Computed values

We ran DFT (PBEsol) on PbMgSeTe (R3m) (remark: without LO-TO splitting) and found that its ω_max(Γ) is 202 cm^-1.
When B2 RuZr is calculated with DFT-LDA (remark: without LO-TO splitting), the ω_max(Γ) is 199 cm^-1.
We ran MACE-MPA-0 (machine-learned potential) on InGa2AlSb4 (Cm) (remark: without LO-TO splitting) and found that its ω_max(Γ) is 285 cm^-1.
When Bi2S3 (R-3m) (+0.75% (0001) biaxial strain) is calculated with r2SCAN+D3(BJ) (remark: without LO-TO splitting), the ω_max(Γ) is 266 cm^-1.
As measured, Y2O3 (Ia-3) has a highest zone-centre phonon of 592 cm⁻¹ (powder, Raman). We ran DFT (PBEsol) on A-type Y2O3 (remark: without LO-TO splitting) and found that its ω_max(Γ) is 505 cm^-1.
We ran PET-MAD-S 1.6 (machine-learned potential) on TaTiGeSi3 (C2) (remark: without LO-TO splitting) and found that its ω_max(Γ) is 391 cm^-1.
When Mg2HgS2Se (P3m1) is calculated with MACE-MPA-0 (machine-learned potential) (remark: without LO-TO splitting), the ω_max(Γ) is 324 cm^-1.
We ran MACE-MPA-0 (machine-learned potential) on IrCu (P-6m2) (remark: without LO-TO splitting) and found that its ω_max(Γ) is 215 cm^-1.